DFT results

compound & symmetry & case & theory & remark & result & observed \\
\hline
beta-polonium & - & - & PBEsol & - & average DOS within approximately ±0.2 eV of the Fermi level 0.572 states/eV per atom; average band velocity magnitude at E$_F$ 15.84 10⁵ m/s & - \\
Nb$_5$C$_2$ & C2/c, #15 & (110) surface, 10.0 Å thick layer & r2SCAN+SOC & doubtful: it includes the strain energy of another functional's geometry & specific surface energy 2.81 J/m² & - \\
WFe$_5$Al$_4$ & P4/mmm, #123 & (101) surface, 5.6 Å thick layer & r²SCAN & doubtful: the reference from which the result counts may be unsound & specific surface energy 2.24 J/m² & - \\
Cs$_3$IrF$_6$ & C2/m, #12 & (010) surface, 12.8 Å thick layer & HSEsol+SOC & - & calculated electronic band gap 3.09 eV & - \\
Bi$_2$OS$_2$ & Cmme, #67 & - & DD-r2SCANH & - & calculated widest band gap in the vicinity of the Fermi level 1.352 eV; calculated HOMO-LUMO gap 1.352 eV & Bi2OS2 (P4/nmm): optical gap = 0.99 eV (from a Tauc plot that assumes a direct transition, at an unstated temperature, by diffuse reflectance, on a powder) \\
Ag$_6$ZnGa & P4/mmm, #123 & - & r2SCAN+SOC & - & average DOS within approximately ±0.4 eV of the Fermi level 0.280 states/eV per atom & - \\
Ra$_2$Sn & Fm$\bar{3}$m, #225 & neutral Sn vacancy, 24-atom supercell & PBEsol & - & average DOS within approximately ±0.4 eV of the Fermi level 0.741 states/eV per atom & - \\
L12 TiPt$_3$ & Pm$\bar{3}$m, #221 & Au incorporated on the Ti sublattice, 25% Au-doped & HISS & - & average DOS within approximately ±0.4 eV of the Fermi level 0.451 states/eV per atom & - \\
Cu$_2$SiSeTe$_2$ & Cmc2$_1$, #36 & (110) surface, 12.1 Å thick layer & WC & doubtful: it includes the strain energy of another functional's geometry & specific surface energy 0.30 J/m² & - \\
VCuZn6 & P4/mmm & - & r²SCAN & - & a-axis lattice constant 3.957 Å; c 6.844 Å & - \\
Ba2Ir2BGe2 & C2/m & (010) surface, 8.6 Å film & PBEsol & - & specific surface energy 1.19 J/m² & - \\
delafossite copper gallium oxide & - & Sb incorporated on the Ga sublattice, 25% Sb-doped & RS-DDH & - & calculated widest band gap in the vicinity of the Fermi level 2.191 eV; calculated HOMO-LUMO gap 2.191 eV & undoped CuGaO2 (R-3m): band gap = 2.55 eV (powder, optical absorption) \\